DFT results

orthorhombic Cu$_2$LiNaS$_2$ in #44 by optB88-vdW -> volume 17.1 Å³/atom
triclinic Pt$_2$Te$_2$ClF$_3$ in #1 by r2SCAN+rVV10 -> volume 20.2 Å³/atom
hexagonal InZr$_2$N in #194, -1.5% equibiaxial strain in (0001) by HSE06 -> volume 17.0 Å³/atom
tetragonal GaRh$_2$CaSi in #107, under an applied pressure of 10 GPa by HSE06 -> volume 16.1 Å³/atom
TiMo3Si2C6 in P3m1, +0.75% uniaxial strain along [0001] by HSE06 -> volume 11.9 Å³/atom
tetragonal PtMn$_2$Ge in #123, -3.6% [100] uniaxial strain by HSE12 -> volume 15.6 Å³/atom
trigonal C$_4$VMo$_7$ in #156 by OFR2 -> volume 12.2 Å³/atom
tetragonal Ti$_2$LaSi$_2$C in #123 by PBEsol -> volume 16.5 Å³/atom
rhombohedral AuAgLa$_2$ in #160 by PBEsol -> volume 29.3 Å³/atom
cubic HgPtNbLi in #216 by LDA -> volume 15.4 Å³/atom
trigonal HfAs$_2$O$_6$F$_2$ in #164 by SevenNet-0+D3(BJ) (machine-learned potential) -> volume 15.4 Å³/atom
PbO2 in Pnma by PBEsol -> volume 13.4 Å³/atom; vs observed: PbO2 (P42/mnm): volume = 13.88 Å³/atom (diffraction)
tetragonal PdZr$_2$Hf in #123 by HSE06 -> volume 20.6 Å³/atom
monoclinic Sn$_2$CaSrS$_4$ in #10 by HSE06 -> volume 25.4 Å³/atom
cubic SnCu$_4$In in #216 by PET-MAD-S 1.6 (machine-learned potential) -> volume 15.0 Å³/atom
tetragonal MgSeO$_4$ in #82, +1.5% equibiaxial strain in (001) by r2SCAN -> volume 18.7 Å³/atom